r²SCAN+SOC predicts that a substitutional Sn impurity at the As site (Sn_As) in Sc8As3SeS4 (space group R-3m, #166) (1 in 6) has a density of states within about 0.4 eV of the Fermi level of 0.411 states/eV per atom. r²SCAN gives the GaPdF6 (010) surface (space group P-1, #2) (11.2 Å film) a surface energy of 0.44 J/m². r²SCAN gives Ni2Pd2TiZrHfAs4 (space group Pm, #6) a mean distance from Zr to its 10 nearest neighbours of 2.828 Å and a mean distance from Hf to its 10 nearest neighbours of 2.815 Å. HSE gives AgBaP (space group P6_3/mmc, #194) a volume of 26.2 Å³ per atom. Experimentally, it has a volume of 25.76 Å³/atom (diffraction). GGA-PBEsol predicts that La substituting for Ba (5-fold site) in Ba5Al5Si (space group P-6m2) (1 in 15) has a density of states within about 0.4 eV of the Fermi level of 0.484 states/eV per atom. HSE predicts that a slab cut parallel to the (110) plane of Rh2NbCa (about 9 Å thick (on the ordered crystal's own axes), with Li for the outermost Ca) has a work function of 3.96 eV. HSE predicts that SnNi2Sr2Si3 (space group Cm, #8) has a density of states within about 0.4 eV of the Fermi level of 0.329 states/eV per atom. r²SCAN gives a substitutional S impurity at the C site (S_C) in RhTi2C (space group R-3m, #166) (1 in 7) a lattice constant a of 3.032 Å, a lattice constant c of 19.66 Å, a mean distance from the doped site to its 6 nearest neighbours of 2.301 Å and a change in volume per atom of 2.898 %. SOGGA predicts that Co4Hf6Si3Ge3 (space group Amm2, #38) has a density of states within about 0.4 eV of the Fermi level of 0.729 states/eV per atom and an energy of mixing from Hf3Co2Si3 and Hf3Co2Ge3 in the Cmcm structure of 2.193 meV/atom. MACE-MPA-0 (machine-learned potential) gives substitutional Ti (Ti_Sn) in α-tin (1 in 32) a substitution energy of 1.61 eV. SevenNet-0 (machine-learned potential) gives Ti2ScCaBa2O9 (space group P-3m1, #164) a volume of 13.2 Å³ per atom. r²SCAN gives a slab cut parallel to the (001) plane of Sn4CdSe5 (about 15 Å thick ({100} on the underlying cubic axes), with Te for the outermost Se) (remark: doubtful) a work function of 4.08 eV. r²SCAN+rVV10 gives a substitutional Fe impurity at the Ni site (Fe_Ni) in Al3CuNiCo (space group P4mm, #99) (1 in 4) a density of states within about 0.4 eV of the Fermi level of 0.312 states/eV per atom, a spin polarisation near the Fermi level of 8.63 %, a net spin moment of the cell of 3.439 μB and a largest spin moment on one atom of 1.408 μB. r²SCAN+D3(BJ) gives the SrHOBr (11-20) surface (space group P6_3mc, #186) (10.4 Å film) an electron affinity of 1.34 eV. r²SCAN gives Sn3AuCa3Ge2 (space group P-62m, #189) a density of states within about 0.2 eV of the Fermi level of 0.384 states/eV per atom. GGA-PBEsol predicts that the CuCo (10-11) surface (space group R-3m, #166) (4.3 Å film) has a surface energy of 2.32 J/m². HSE predicts that the PtIrZr2Si2 (100) surface (space group Pmn2_1, #31) (3.9 Å film) has a computed band gap of 0.00 eV. r²SCAN predicts that zinc silicon phosphide (space group C2, #5) has a mean electron mass of 0.38 electron masses. Experiment gives ZnSiP2 (I-42d) an electron mass of 0.11 m_e (300 K, Hall effect). GGA-PBEsol gives a neutral missing Ti atom (Va_Ti) (site 1 of 2) in V3Ti4C2N5 (space group P-1, #2) (28-atom cell) a density of states within about 0.4 eV of the Fermi level of 0.424 states/eV per atom. GGA-PBEsol predicts that the Al4RhYGe2 (11-20) surface (space group R-3m, #166) (8.2 Å film) has a density of states within about 0.2 eV of the Fermi level of 0.376 states/eV per atom. HSE predicts that GaCo4Sc5 (space group P4/mmm, #123) has a net moment of 0.15 μB per atom. HSE gives a substitutional Cd impurity at the Te site (Cd_Te) (site 1 of 5) in Ga7Te10 (space group R32, #155) (1 in 20) (remark: doubtful: it includes the strain energy of another functional's geometry) a substitution energy of 2.93 eV. r²SCAN predicts that RuRh3 (space group I4/mmm) has an energy of formation of 0.03 eV per atom. LAK gives a neutral Ti vacancy in K2TiS3 (space group C2/c) (24-atom cell, from the pure elements) (remark: doubtful: it includes the strain energy of another functional's geometry) a defect formation energy of 6.51 eV.